Computed values

[vdW-DF3-opt2] Ag₅SbS₄ in Cmc2₁, No. 36: ΔEf = -0.12 eV per atom
[RPBE] calcium boride in Pm-3m, No. 221: ΔEf = -0.41 eV per atom [lab value: formation enthalpy = -28.6 kcal/mol, or -0.177 eV/atom (298 K)]
[BLYP] disodium sulfite in P-3, No. 147: ΔEf = -1.68 eV per atom [lab value: formation enthalpy = -263.1 kcal/mol (298 K)]
[RPBE] Eu9MgB20O41S2 in P63/m (remark: it relaxed far from the starting structure): ΔEf = -2.46 eV per atom
[r2SCAN+D3] PtTe in R-3m: ΔEf = -0.37 eV per atom
[BLYP] niobium(V) iodide in P-1, No. 2 (remark: it relaxed far from the starting structure): ΔEf = -0.52 eV per atom [lab value: NbI5 (phase not stated): formation enthalpy = -270.47 kJ/mol (298 K)]
[r2SCAN] CaF2 in Fm-3m: ΔEf = -4.26 eV per atom [lab value: formation enthalpy = -290.3 kcal/mol]
[revTPSS] Ba₅In₄Te₄S₇ in Imm2, No. 44: ΔEf = -1.38 eV per atom
[PBEsol] CsSc(SeO₃)₂ in Pnma, No. 62: ΔEf = -1.81 eV per atom
[MS2] helvite (Be₃Mn₄Si₃O₁₂S): ΔEf = -2.37 eV per atom
[BLYP] K3GdF6 in P21/c: ΔEf = -3.43 eV per atom
[BEEF-vdW, with its ensemble's spread] lithium nitrate in R-3c, No. 167: ΔEf = -0.95 eV per atom [lab value: formation enthalpy = -482 kJ/mol (298 K)]
[PBE+D3] MnP-type nickel monosilicide in Pnma, No. 62: ΔEf = -0.58 eV per atom [lab value: formation enthalpy = -89.6 kJ/mol (298 K)]
[r2SCAN] ureyite (NaCrSi₂O₆): ΔEf = -2.78 eV per atom
[r2SCAN+D3] ZrI3 in Pmmn: ΔEf = -1.11 eV per atom [lab value: ZrI3 (phase not stated): formation enthalpy = -397.48 kJ/mol (298 K)]
[r2SCAN+D3] C15 HoRh₂: ΔEf = -0.82 eV per atom
[rev-vdW-DF2] beta-manganese monoboride: ΔEf = -0.50 eV per atom [lab value: formation enthalpy = -75.3 kJ/mol (298 K)]
[PBE0] K2Au2SnS4 in P-1 (remark: it relaxed far from the starting structure): ΔEf = -0.79 eV per atom
[BLYP] KBH4 in P42/nmc: ΔEf = -0.46 eV per atom [lab value: KBH4 (crystalline, Fm-3m): formation enthalpy = -228.8 kJ/mol (powder, 298.15 K)]
[revPBE+D3] cotunnite-type barium diiodide: ΔEf = -1.88 eV per atom [lab value: formation enthalpy = -602 kJ/mol, or -2.08 eV/atom (298 K)]
[vdW-DF-cx] thallous telluride in C2/c, No. 15: ΔEf = -0.26 eV per atom [lab value: formation enthalpy = -19.2 kcal/mol (298 K)]
[r2SCANh] PrPt in Pnma, No. 62: ΔEf = -1.27 eV per atom [lab value: PrPt (Cmcm): formation enthalpy = -206.9 kJ/mol, or -1.072 eV/atom (298 K, high temperature calorimetry)]
[LDA] Ca5(BO3)3F in Cm: ΔEf = -3.31 eV per atom
[MACE-MPA-0 (a learned potential that was trained on PBE), at its own relaxed structure and not DFT's] monoclinic germanium monophosphide: ΔEf = -0.01 eV per atom [lab value: formation enthalpy = -21 kJ/mol (298.15 K)]
[HSE06+D3] cerium monosilicide in Pnma, No. 62: ΔEf = -0.94 eV per atom
[rVV10] Th3P4-type La₃Se₄: ΔEf = -2.01 eV per atom [lab value: formation enthalpy = -1340 kJ/mol (298 K)]
[MS2] C14 ScMn₂: ΔEf = -0.09 eV per atom
[MS2] Ni₂NbAl in Fm-3m, No. 225: ΔEf = -0.41 eV per atom
[optB88-vdW] α-germanium(II) selenide in Pnma, No. 62: ΔEf = -0.26 eV per atom [lab value: formation enthalpy = -50.3 kJ/mol (298.15 K)]
[r2SCAN] Ni3P in I-4: ΔEf = -0.44 eV per atom [lab value: formation enthalpy = -210 kJ/mol (298 K, thermochemical tables)]
[r2SCAN0] cubic silicon hexaboride: ΔEf = 0.53 eV per atom [lab value: SiB6 (phase not stated): formation enthalpy = -122 kJ/mol]
[optB88-vdW] rock-salt CsF in Fm-3m: ΔEf = -2.88 eV per atom [lab value: formation enthalpy = -553.4 kJ/mol (298.15 K, evaluated thermochemical data)]